First-principles data

CrSi2-type TaGe<sub>2</sub> by GGA-PBE -> ΔE<sub>f</sub> -0.23 eV/atom
PbGeSSe in Pmn21 by rev-vdW-DF2 -> ΔE<sub>f</sub> -0.44 eV/atom
NaAuTe in No. 194 by GGA-PBEsol -> ΔE<sub>f</sub> -0.46 eV/atom
ZrSiO<sub>4</sub> in No. 65 by MACE-MPA-0 (machine-learned potential) -> ΔE<sub>f</sub> -2.97 eV/atom [experimental value: ZrSiO4 (I41/amd): formation enthalpy -2024 kJ/mol (298 K, NIST-JANAF thermochemical tables)]
As2S2Te in I41md by MACE-MPA-0 (machine-learned potential) -> ΔE<sub>f</sub> 0.15 eV/atom
Zr<sub>4</sub>SSe<sub>5</sub>Te<sub>2</sub> in No. 6 by GGA-PBE (remark: doubtful: it includes the strain energy of another functional's geometry) -> ΔE<sub>f</sub> -1.12 eV/atom
BeZn<sub>2</sub> in No. 38 by LDA -> ΔE<sub>f</sub> 0.14 eV/atom
Hf2TiN2O in I4/mmm by vdW-DF2 (remark: doubtful: it includes the strain energy of another functional's geometry) -> ΔE<sub>f</sub> -1.98 eV/atom
LaYO3 in P3m1 by MACE-MPA-0+D3(BJ) (machine-learned potential) -> ΔE<sub>f</sub> -3.69 eV/atom
Ga<sub>4</sub>TeSe<sub>2</sub>S in No. 156 by SevenNet-l3i5+D3(BJ) (machine-learned potential) -> ΔE<sub>f</sub> -0.51 eV/atom
InSe in No. 160 by LDA -> ΔE<sub>f</sub> -0.48 eV/atom [experimental value: formation enthalpy -118 kJ/mol, or -0.6115 eV/atom (rhombohedral, 298 K)]
Re<sub>5</sub>Ni<sub>10</sub>In<sub>4</sub>Sb in No. 166 by GGA-PBE -> ΔE<sub>f</sub> 0.33 eV/atom
Al4C2Sn in R3m by GGA-PBE -> ΔE<sub>f</sub> 0.08 eV/atom
Pb<sub>2</sub>ZrNbO<sub>6</sub> in No. 160 by LAK (remark: doubtful: it includes the strain energy of another functional's geometry) -> ΔE<sub>f</sub> -2.52 eV/atom
PbSnO2S in P4/mmm by PW91 (remark: doubtful: it includes the strain energy of another functional's geometry) -> ΔE<sub>f</sub> -0.89 eV/atom
RhNiAs in No. 129 by GGA-PBEsol -> ΔE<sub>f</sub> -0.44 eV/atom
SbB3P4 in Amm2 by r²SCAN (remark: doubtful: it includes the strain energy of another functional's geometry) -> ΔE<sub>f</sub> 0.58 eV/atom
SnGeS2 in Pm by GGA-PBEsol -> ΔE<sub>f</sub> -0.38 eV/atom
FePtNi<sub>2</sub> in No. 166 by r²SCAN (remark: doubtful: it includes the strain energy of another functional's geometry) -> ΔE<sub>f</sub> -0.03 eV/atom
TaWMoAs<sub>3</sub> in No. 156 by GGA-PBEsol -> ΔE<sub>f</sub> -0.25 eV/atom
PbSiCSn in P3m1 by SevenNet-l3i5 (machine-learned potential) (remark: doubtful: it includes the strain energy of another functional's geometry) -> ΔE<sub>f</sub> 0.47 eV/atom
Co<sub>3</sub>Pd<sub>4</sub>Sn<sub>4</sub> in No. 156 by SevenNet-0 (machine-learned potential) -> ΔE<sub>f</sub> -0.24 eV/atom
C15 ZrFe<sub>2</sub> in No. 227 by GGA-PBEsol -> ΔE<sub>f</sub> -0.33 eV/atom [experimental value: formation enthalpy -75 kJ/mol, or -0.259 eV per atom (give or take 0.021, at 298 K, from a review of thermodynamic studies)]
MnBi<sub>2</sub>SnO<sub>6</sub> in No. 8 by GGA-PBE -> ΔE<sub>f</sub> -1.28 eV/atom
ZrTiS<sub>4</sub> in No. 11 by GGA-PBE -> ΔE<sub>f</sub> -1.34 eV/atom
Sr<sub>2</sub>HfTiO<sub>6</sub> in No. 38 by rSCAN (remark: doubtful: it includes the strain energy of another functional's geometry) -> ΔE<sub>f</sub> -3.60 eV/atom
Sr4MgCr3O10 in I-4m2 by GGA-PBEsol -> ΔE<sub>f</sub> -2.38 eV/atom
Li<sub>2</sub>AgIn in No. 225 by PET-OMAD-S (machine-learned potential) -> ΔE<sub>f</sub> -0.26 eV/atom
ZnSnN<sub>2</sub> in No. 46 by PET-MAD-S 1.6 (machine-learned potential) -> ΔE<sub>f</sub> 0.30 eV/atom
TiNbVSi6 in P2 by PET-OMat-S (machine-learned potential) -> ΔE<sub>f</sub> -0.51 eV/atom
Al<sub>5</sub>PAs<sub>2</sub>Sb<sub>2</sub> in No. 8 by r²SCAN (remark: doubtful: it includes the strain energy of another functional's geometry) -> ΔE<sub>f</sub> -0.47 eV/atom
Zn6P3As in R-3m by r²SCAN -> ΔE<sub>f</sub> -0.06 eV/atom